{"formula": "TaV2Nb2Si10", "sg": "I4/mmm", "xc": "r²SCAN", "mean atomic volume [Å³/atom]": 14}
{"formula": "Ir2NiSn", "sg": "P4/mmm", "xc": "r²SCAN", "mean atomic volume [Å³/atom]": 15}
{"formula": "Ir2Pd2CoNi3Si4", "sg": "Fmm2", "case": "Fmm2 order", "xc": "SevenNet-0 (machine-learned potential)", "mean atomic volume [Å³/atom]": 13}
{"formula": "CaLaIr4As4", "sg": "P4/mmm", "xc": "LAK", "mean atomic volume [Å³/atom]": 20}
{"formula": "Rh4NiMn5", "sg": "P3m1", "xc": "r²SCAN", "mean atomic volume [Å³/atom]": 14}
{"formula": "TaAu2", "sg": "Immm", "xc": "HSE06", "mean atomic volume [Å³/atom]": 17}
{"formula": "half-Heusler LuNiSb", "experiment": "volume = 20.04 Å³/atom (diffraction)", "xc": "PBEsol", "mean atomic volume [Å³/atom]": 20}
{"formula": "RuIrCo", "sg": "P3m1", "case": "at 12 GPa", "xc": "LAK", "remark": "doubtful", "mean atomic volume [Å³/atom]": 13}
{"formula": "YAuOS", "sg": "Cmme", "case": "+2% biaxial strain in the (001) plane", "xc": "HSE06", "mean atomic volume [Å³/atom]": 18}
{"formula": "Sr2ZnO3", "sg": "P-3m1", "xc": "PBEsol+D3(BJ)", "mean atomic volume [Å³/atom]": 14}
{"formula": "ordered NbMnRuAl0.75Ga0.25", "sg": "P-43m", "xc": "PET-OMat-S (machine-learned potential)", "mean atomic volume [Å³/atom]": 14}
{"formula": "A15 V3Si", "case": "-0.5% uniaxial strain along [110]", "experiment": "unstrained V3Si (Pm-3n): volume = 13.03 Å³/atom (diffraction)", "xc": "r²SCAN", "mean atomic volume [Å³/atom]": 13}